- KCr5O8 in C2/m: HSE06 theoretical Eg (direct) 4.43 eV
- L-SbOF in Pnma, orthorhombic: HSE06 theoretical Eg (direct) 4.54 eV, theoretical E_gap with SO coupling 4.16 eV, theoretical lowest direct energy gap with spin–orbit effects 4.52 eV
- C2O3F6 in P-1: HSE06 theoretical Eg (direct) 7.44 eV, theoretical E_gap with SO coupling 7.40 eV
- orthorhombic Hf2WO4(PO4)2 in Pbcn, orthorhombic: r2SCAN theoretical Eg (direct) 4.33 eV, theoretical E_gap with SO coupling 4.31 eV
- hexagonal Cs2Ni3S4 in P63/mmc, hexagonal: HSE06 theoretical Eg (direct) 2.73 eV, theoretical E_gap with SO coupling 2.38 eV
- monoclinic Ge2P2Se6 in Pc, monoclinic: r2SCAN+rVV10 theoretical Eg (direct) 1.84 eV
- tetragonal KPaO2S in P4mm, tetragonal: HSE06 theoretical Eg (direct) 3.86 eV, theoretical E_gap with SO coupling 3.24 eV, theoretical lowest direct energy gap with spin–orbit effects 3.61 eV
- C10H12N4O4 in P21: HSE06 theoretical Eg (direct) 4.80 eV, theoretical E_gap with SO coupling 4.76 eV
- NaNiAlF6 in P42nm: HSE06 theoretical Eg (direct) 6.54 eV
- rhombohedral Eu2TeI2 in R-3m, rhombohedral: HSE06 theoretical Eg (direct) 2.24 eV
- In2GaTiBr6 in P-1: r2SCAN+U+rVV10 theoretical Eg (direct) 1.45 eV
- monoclinic KCuTiSe3 in P21/m, monoclinic: HSE06 theoretical Eg (direct) 0.81 eV, theoretical E_gap with SO coupling 0.69 eV, theoretical lowest direct energy gap with spin–orbit effects 0.77 eV
- monoclinic Cd3Se2S in Cc, monoclinic: GW (G₀W₀@r2SCAN) theoretical Eg (direct) 1.89 eV, VBM quasiparticle weight Z 0.77, quasiparticle residue at the bottom of the conduction band 0.80, theoretical E_gap with SO coupling 1.81 eV, theoretical lowest direct energy gap with spin–orbit effects 1.81 eV
- Cs2Cu2CdBr6 in C2/m: HSE06 theoretical Eg (direct) 1.81 eV, theoretical E_gap with SO coupling 1.80 eV
- trigonal Cs3HI2 in P-3m1, trigonal: HSE06 theoretical Eg (direct) 4.18 eV, theoretical E_gap with SO coupling 4.04 eV, theoretical lowest direct energy gap with spin–orbit effects 4.15 eV
- tetragonal Sr2SnO4 in P42/ncm, tetragonal: HSE06 theoretical Eg (direct) 4.57 eV, theoretical E_gap with SO coupling 4.57 eV, theoretical lowest direct energy gap with spin–orbit effects 4.57 eV [expt.: Sr2SnO4 (Cmce): optical gap 4.6 eV (roughly, at an unstated temperature, by optical absorption)]
- tetragonal Mg4ReN5 in I4, tetragonal: r2SCAN theoretical Eg (direct) 1.63 eV, theoretical E_gap with SO coupling 1.48 eV
- cubic MgHg3Se4 in P-43m, cubic: HSE06 theoretical Eg (direct) 0.76 eV, theoretical E_gap with SO coupling 0.64 eV, theoretical lowest direct energy gap with spin–orbit effects 0.64 eV
- monoclinic Li2CuF5 in C2/c, monoclinic: r2SCAN theoretical Eg (direct) 1.63 eV
- monoclinic Cs2TcF7 in C2/c, monoclinic: HSE06 theoretical Eg (direct) 3.90 eV
- monoclinic C4H4Li2O6 in P21/c, monoclinic: HSE06 theoretical Eg (direct) 5.71 eV, theoretical E_gap with SO coupling 5.71 eV
- rhombohedral K3CdIn3Br8 in R-3m, rhombohedral: HSE06 theoretical Eg (direct) 3.57 eV, theoretical E_gap with SO coupling 3.50 eV
- monoclinic RbTlOsCl6 in C2, monoclinic: r2SCAN+rVV10 theoretical Eg (direct) 0.47 eV, theoretical E_gap with SO coupling 0.44 eV
- Ba2FeSbS5 in Pnma: HSE06 theoretical Eg (direct) 2.30 eV, theoretical E_gap with SO coupling 2.25 eV [expt.: band gap 0.95 eV (orthorhombic Pnma, powder, UV-vis-NIR absorption)]
- monoclinic K2WBr4F2 in C2/m, monoclinic: r2SCAN+U+rVV10 theoretical Eg (direct) 2.01 eV, theoretical E_gap with SO coupling 1.91 eV
- BeP in C2/m: HSE06 theoretical Eg (direct) 2.25 eV, theoretical E_gap with SO coupling 0.73 eV
- rhombohedral Na3Ag3MgBr8 in R-3m, rhombohedral: HSE06 theoretical Eg (direct) 3.82 eV, theoretical E_gap with SO coupling 3.73 eV
- triclinic Mg2FeWO6 in P1, triclinic: r2SCAN+U theoretical Eg (direct) 1.89 eV, theoretical E_gap with SO coupling 1.74 eV
- C12H12ClCuN5O6 in P-1: HSE06 theoretical Eg (direct) 3.78 eV
- triclinic C26H26Cu2N8O8 in P-1, triclinic: r2SCAN+rVV10 theoretical Eg (direct) 2.16 eV
- monoclinic Mn2HfF8 in C2/m, monoclinic: HSE06 theoretical Eg (direct) 5.88 eV, theoretical E_gap with SO coupling 5.81 eV
- triclinic BaCr2(P2O7)2 in P-1, triclinic: HSE06 theoretical Eg (direct) 5.16 eV